Computed values

Within GW (G₀W₀@r²SCAN), Si2BP [I-42d] is found to have a calculated band gap of 1.07 eV.
GaTe [R-3m] was studied in G0W0 with spin-orbit coupling, where its calculated band gap equals 0.69 eV. As measured, GaTe (C2/m) has a band gap of 1.65 eV (micro-photoluminescence).
YGaTeO6 [P-31c] was studied in HSE06, where its calculated band gap equals 5.46 eV.
Within HSE06, α-Cd3TeO6 is found to have a calculated band gap of 2.38 eV.
La2O2(SO4) [C2/c] was studied in r²SCAN+rVV10, where its calculated band gap equals 5.28 eV. Experiment gives it a band gap of 5.3 eV (monoclinic).
two-layer pseudowollastonite (CaSiO3) was studied in HSE06, where its calculated band gap equals 6.57 eV.
Within HSE06, Ag2MgSnSe4 [P-42m] is found to have a calculated band gap of 0.92 eV.
Within r2SCAN, BeGeAsP [Cc] is found to have a calculated band gap of 0.97 eV.
Li3LuI6 [C2] was studied in HSE06, where its calculated band gap equals 4.46 eV.
Cu3AsO4 [I-42m] was studied in r2SCAN, where its calculated band gap equals 0.00 eV.
Within HSE06, Mg2SnS4 [Pnma] is found to have a calculated band gap of 3.31 eV. Experiment gives it a band gap of 2.05 eV (orthorhombic, approximate).
Pt5AlSb [P4/mmm] was studied in r2SCAN, where its calculated band gap equals 0.00 eV.
Within HSE06, Ag2NiF6 [P21/c] is found to have a calculated band gap of 1.08 eV.
ferroelectric LiTaO3 [R3c] was studied in an optimally tuned hybrid with spin-orbit coupling, where its calculated band gap equals 5.94 eV. In the lab, it shows an optical gap of 4.7 eV (near-stoichiometric ferroelectric LiTaO3, UV-visible-NIR absorption).
Within r2SCAN, PbLaO [P4/nmm] is found to have a calculated band gap of 0.00 eV.
Within HSE06, Cs2Te3 [Cmc21] is found to have a calculated band gap of 1.20 eV.
CaDy2S4 [I-42d] was studied in HSE06 (remark: 4f levels left out), where its calculated band gap equals 3.07 eV.
Within DD-r²SCANH with spin-orbit coupling, ullmannite-type BiIrS is found to have a calculated band gap of 1.02 eV.
RbPd4Sb12 [Im-3] was studied in r2SCAN, where its calculated band gap equals 0.00 eV.
Ge2Te3 [C2/m] was studied in HSE06, where its calculated band gap equals 0.76 eV.
Within r²SCAN+rVV10, HgPb2Bi2 [I4/mmm] is found to have a calculated band gap of 0.00 eV.
Within G0W0 with spin-orbit coupling, Ga2Se5 [I4/m] is found to have a calculated band gap of 2.44 eV.
Y2Ni3Si5 [Ibam] was studied in r2SCAN, where its calculated band gap equals 0.00 eV.
Within HSE06, InGa2Te3 [C2/m] is found to have a calculated band gap of 1.77 eV.